Calculations on Pb2BiVO6 in P4/mmm with r2SCAN+rVV10 (remark: not the ground state) yield a total DOS at the Fermi energy of 0.053 states/eV per atom, a spin polarisation near the Fermi level of 15.31 % and a maximum spin magnetic moment on a single atom of 1.004 μ_B.

Calculations on ScGaB2N4 in P-42m (-0.8% uniaxial strain along [110]) with r2SCANh yield a theoretical electronic band gap of 3.47 eV.

Calculations on β-pyrochlore CsOs2O6 (-1.5% (001) biaxial strain) with r²SCAN yield a theoretical electronic band gap of 0.00 eV. Experiment gives unstrained CsOs2O6 (β-pyrochlore, Fd-3m) a band gap of 0 eV (a metal, no gap).

With LDA, we obtain for KBe2BO3F2 in R-3c a theoretical smallest direct gap of 5.947 eV. In experiments on KBe2BO3F2 (R32), the optical gap is 8.43 eV (UV absorption edge).

Calculations on CoPtNi2Si4 in Pm (-2% (001) biaxial strain) with r²SCAN yield a distance from silicon to the furthest atom in its first coordination sphere of 2.563 Å and a strain perpendicular to the (001) plane of 1.805 %.

Calculations on TiSb in Fm-3m with PET-OMAD-S (machine-learned potential) yield a formation energy from the elements of -0.35 eV atom⁻¹. In experiments on TiSb (P63/mmc), the formation enthalpy is -140.6 kJ/mol, or -0.7286 eV/atom (combustion calorimetry).

Calculations on AlBN2 in Pmmn (P = 4 GPa) with LDA yield a theoretical electronic band gap of 3.22 eV.

Calculations on CoPd2Ni in P2/m with PET-OMat-S (machine-learned potential) yield a formation energy from the elements of 0.08 eV atom⁻¹.

With optB88-vdW, we obtain for Pb3S2Se in Immm (under uniaxial strain of +0.75% in the [100] direction) a lowest zone-center optical phonon frequency (negative if imaginary) of -25.70 cm-1.

With PET-OMat-S (machine-learned potential), we obtain for Y2GaN3 in P-3m1 (P = 10 GPa) an incompressibility of 201 GPa.

With r²SCAN, we obtain for Mg4GeSiO8 in P3m1 (+1.6% [0001] uniaxial strain, lateral dimensions fixed) a harmonic mean of the directional hole effective masses of 4.103 m_0, a strain energy of 2.706 meV/atom and a σ_uniaxial (tensile > 0) of 5.533 GPa.

With PET-MAD-S 1.6 (machine-learned potential), we obtain for Cs2YAuCl6 in Fm-3m a formation energy from the elements of -2.03 eV atom⁻¹.

With PBEsol+D3, we obtain for indium antimonide (InSb) in Pmmn an average DOS within approximately ±0.2 eV of the Fermi level of 0.432 states/eV per atom and an average Fermi velocity of 10.02 10⁵ m/s.

With LDA, we obtain for Ag3Cu3In2 in Pmm2 an average volume per atom of 15.2 Å³/atom.

With GGA-PBE, we obtain for sodium bismuth sulfide (NaBiS2) in R-3m (+1.5% (0001) biaxial strain) a strain energy of 2.990 meV/atom and an average in-plane normal stress (+ tensile, − compressive) of 1.328 GPa.

With GGA-PBE, we obtain for InScN2 in R3m (fixed InGaN2 cell) a theoretical smallest direct gap of 1.714 eV.

Calculations on T′-La2PdO4 (P = 2 GPa) with GGA-PBE yield an average volume per atom of 14.9 Å³/atom. When La2PdO4 (I4/mmm) at ambient pressure is measured, the volume is 14.82 Å³/atom (diffraction).

With r2SCAN+D3(BJ), we obtain for LaTe2 in Pa-3 a theoretical electronic band gap of 0.00 eV.

With WC+SOC, we obtain for In2Bi in P6/mmm an average Fermi velocity of 8.462 10⁵ m/s.

Calculations on HfSnO4 in I41/a (P = 12 GPa) with GGA-PBEsol yield a harmonic mean of the directional hole effective masses of 1.768 m_0.

With LDA, we obtain for lutetium tantalate (LuTaO4) in P-4m2 (P = 6 GPa) a theoretical electronic band gap of 1.90 eV.

With GGA-PBEsol, we obtain for TaRuCoAl in P4mm (remark: doubtful) a c-axis unscreened plasma energy of 1.970 eV.

With r²SCAN, we obtain for KGe2Br5 in I4/mcm a D_calc of 3.916 g/cm3, an average distance from each atom to its closest neighbor of 2.679 Å, an a-axis lattice constant of 8.344 Å, a lattice constant c of 14.22 Å and a mean bond length between the Ge site and its 8 nearest neighbours of 3.185 Å.

With PET-MAD-S 1.6+D3(BJ) (machine-learned potential), we obtain for platinum disulfide (PtS2) in P-3m1 (remark: doubtful: it relaxed to a cell whose proportions differ from the given one's by over 8%) an average volume per atom of 18.5 Å³/atom. Experiment gives PtS2 (P-3m1) a volume of 18.26 Å³/atom (diffraction).

With GGA-PBEsol, we obtain for SnSi2CGe2 in P3m1 (P = 15 GPa) an average volume per atom of 16.8 Å³/atom.

Calculations on LaYO3 in P3m1 with PW91 (remark: doubtful: it includes the strain energy of another functional's geometry) yield a formation energy from the elements of -3.47 eV atom⁻¹.

Calculations on PdNi3Ge2Si2 in Pm with PET-OMat-S (machine-learned potential) yield a Hill-averaged shear modulus GH of 53.02 GPa, a polycrystalline Young's modulus (Hill) of 141.4 GPa, a Poisson's ratio (Hill) of 0.333, a longitudinal wave velocity of the polycrystalline aggregate of 5.374 km/s, an isotropic aggregate VS of 2.686 km/s and a Debye temperature from elastic constants of 375.2 K.

With LDA, we obtain for PtCu in P4mm (under uniaxial strain of -3% in the [100] direction) a lattice constant c of 10.78 Å, a D_calc of 16.67 g/cm3, an average distance from each atom to its closest neighbor of 2.557 Å, a minimum first-shell coordination distance d_min of Cu of 2.456 Å, a distance from copper to the furthest atom in its first coordination sphere of 2.713 Å and an average lateral strain of 1.270 %. Measurements on unstrained PtCu (hongshiite, R-3m) find a density of 15.75 g/cm³.

Calculations on B3 magnesium sulfide with HSE06@PBE yield a theoretical electronic band gap of 4.36 eV.

Calculations on BeLa3PS4 in P-43m (-2% (001) biaxial strain) with GGA-PBEsol yield a D_calc of 4.410 g/cm3, an average distance from each atom to its closest neighbor of 2.430 Å, a minimum first-shell coordination distance d_min of S of 2.073 Å, a distance from sulfur to the furthest atom in its first coordination sphere of 2.073 Å and a strain perpendicular to the (001) plane of 2.335 %.

Calculations on silver antimony selenide (AgSbSe2) in P4/mmm (under uniaxial strain of +1.5% in the [110] direction) with r²SCAN yield an a-axis lattice constant of 4.113 Å, a lattice constant c of 5.607 Å, a D_calc of 6.786 g/cm3, an average distance from each atom to its closest neighbor of 2.804 Å, a minimum first-shell coordination distance d_min of Ag of 2.804 Å and a distance from silver to the furthest atom in its first coordination sphere of 2.935 Å. In the lab, unstrained AgSbSe2 (halite, Fm-3m) shows a density of 6.6 g/cm³.

With GGA-PBEsol, we obtain for In3Au in Fm-3m (remark: doubtful) an average Fermi velocity of 11.27 10⁵ m/s.